{"compound": "Cu3AgRu2", "space_group": "Amm2", "method": "PBEsol", "remark": "without LO-TO splitting", "highest zone-center phonon frequency [cm⁻¹]": 238}
{"compound": "InYO3", "space_group": "Pnma", "method": "HSE06", "remark": "without LO-TO splitting", "highest zone-center phonon frequency [cm⁻¹]": 642, "measured": "InYO3 (P63cm): highest zone-centre phonon 611 cm⁻¹ (powder, 295 K, Raman)"}
{"compound": "W5Mo4", "space_group": "P-3m1", "system": "+1.5% shear deformation between [1-100] and [0001]", "method": "EAM (force field)", "remark": "without LO-TO splitting", "highest zone-center phonon frequency [cm⁻¹]": 258}
{"compound": "In2CF2", "space_group": "P-3m1", "method": "rVV10", "remark": "without LO-TO splitting", "highest zone-center phonon frequency [cm⁻¹]": 410}
{"compound": "Nb2BC", "space_group": "Amm2", "system": "cell parameters taken from V2BC", "method": "r2SCAN", "remark": "without LO-TO splitting", "highest zone-center phonon frequency [cm⁻¹]": 814}
{"compound": "InBiO4", "space_group": "P2/c", "system": "-1.5% biaxial strain in the (001) plane", "method": "PBEsol", "remark": "without LO-TO splitting", "highest zone-center phonon frequency [cm⁻¹]": 654}
{"compound": "tetradymite-type Sb2SeTe2", "space_group": "R-3m", "system": "at 2 GPa", "method": "r2SCAN+D3(BJ)", "remark": "without LO-TO splitting", "highest zone-center phonon frequency [cm⁻¹]": 189, "measured": "Sb2SeTe2 (rhombohedral tetradymite-type, R-3m) at ambient pressure: highest zone-centre phonon 168 cm⁻¹ (300 K, polarised micro-Raman)"}
{"compound": "BaCaSr4In2O2", "space_group": "I4/mmm", "system": "+1.12% shear strain between [001] and [100]", "method": "PBEsol", "remark": "without LO-TO splitting", "highest zone-center phonon frequency [cm⁻¹]": 302}
{"compound": "beta-PbO2", "system": "[100] axis strained by +1.5%, remaining dimensions unchanged", "method": "MACE-MPA-0 (machine-learned potential)", "remark": "without LO-TO splitting", "highest zone-center phonon frequency [cm⁻¹]": 593, "measured": "unstrained PbO2 (P42/mnm): highest zone-centre phonon 653 cm⁻¹ (Raman)"}
{"compound": "WInO4", "space_group": "Cmmm", "system": "+3% biaxial strain in the (001) plane", "method": "HSE06", "remark": "without LO-TO splitting", "highest zone-center phonon frequency [cm⁻¹]": 775}
{"compound": "MgSiO3", "space_group": "R32", "method": "PET-OMat-S (machine-learned potential)", "remark": "without LO-TO splitting", "highest zone-center phonon frequency [cm⁻¹]": 803, "measured": "MgSiO3 (R-3): highest zone-centre phonon 802 cm⁻¹ (powder, 293 K, Raman spectroscopy)"}
{"compound": "AuGeAs", "space_group": "R3m", "method": "PET-OMat-S (machine-learned potential)", "remark": "without LO-TO splitting", "highest zone-center phonon frequency [cm⁻¹]": 307}
{"compound": "NbCoGa2", "space_group": "P4/mmm", "system": "on the lattice of VCoGa2", "method": "PBEsol", "remark": "without LO-TO splitting", "highest zone-center phonon frequency [cm⁻¹]": 301}
{"compound": "Pb3SeTe2", "space_group": "Immm", "system": "cell parameters taken from Ba3SeTe2", "method": "rev-vdW-DF2", "remark": "without LO-TO splitting", "highest zone-center phonon frequency [cm⁻¹]": 78}
{"compound": "MgHgSe2", "space_group": "Pmc21", "system": "(001) in-plane biaxial strain of +3.6%, no out-of-plane cell relaxation", "method": "r2SCAN", "remark": "without LO-TO splitting", "highest zone-center phonon frequency [cm⁻¹]": 252}
{"compound": "ZnNb3", "space_group": "Pm-3m", "method": "PET-OMat-S (machine-learned potential)", "remark": "without LO-TO splitting", "highest zone-center phonon frequency [cm⁻¹]": 232}